CaZnSn (C2/m)
functional: DFT-PBEsol
bulk resistivity at room temperature: 42.3 μΩ·cm

L12 Ni3Sn (Pm-3m)
functional: DFT-PBEsol
remark: doubtful
bulk resistivity at room temperature: 33.1 μΩ·cm
observed: Ni3Sn (P63/mmc): resistivity = 6.5 μΩ cm (single crystal, 300 K, resistivity with current along c)